Benchmark for C8H8Cl2CoN2S2 (C2/c)

Volume: calculated: r2SCAN+rVV10 12.28 Å³/atom | measured: 12.97 Å³/atom (293 K, diffraction)